Computed values

* wurtzite AlSb [P63mc], +1.5% shear strain between [1-100] and [0001]: PBEsol average distance from each atom to its closest neighbor 2.665 Å, shortest Sb nearest-neighbour distance 2.664 Å, maximum first-shell bond length around antimony 2.678 Å
* Sn4S7Se [R3m]: PBEsol (remark: doubtful) hole effective mass mh* harmonically averaged over directions 0.888 m0
* hexagonal niobium cobalt boride (NbCoB) [P6̄2m]: PET-OMat-S (machine-learned potential) atomic volume 11.1 Å3/atom
* cubic ordered Hf₀.₇₅Ti₀.₂₅N [Pm3̄m]: r²SCAN D(E) averaged from about 0.2 eV below to about 0.2 eV above EF 0.376 states/eV per atom, polycrystalline shear modulus in the Voigt-Reuss-Hill approximation 179.9 GPa, Young's modulus (Voigt–Reuss–Hill average) 447.2 GPa, c11 619.3 GPa, c12 125.7 GPa, c44 145.2 GPa
* hexagonal lithium niobium sulfide (LiNbS₂) [P6̄m2], -0.5% biaxial strain in the (0001) plane: PBE atomic volume 16.3 Å3/atom; vs lab value: unstrained LiNbS2 (P63/mmc): volume = 15.49 Å³/atom (diffraction)
* monoclinic PtIr₃GeSi₃ [Pm], +1.6% uniaxial strain along [010]: PBEsol D(E) averaged from about 0.2 eV below to about 0.2 eV above EF 0.296 states/eV per atom, strain energy per atom 1.736 meV/atom, uniaxial stress σ (positive in tension) 2.167 GPa
* rhombohedral lanthanum iron aluminum oxide (La₂FeAlO₆) [R3̄]: r2SCAN+rVV10 (remark: not the ground state) net magnetic moment μ 0.50 μB/atom
* orthorhombic BaPbPBr [Pmm2]: TPSS atomic volume 46.2 Å3/atom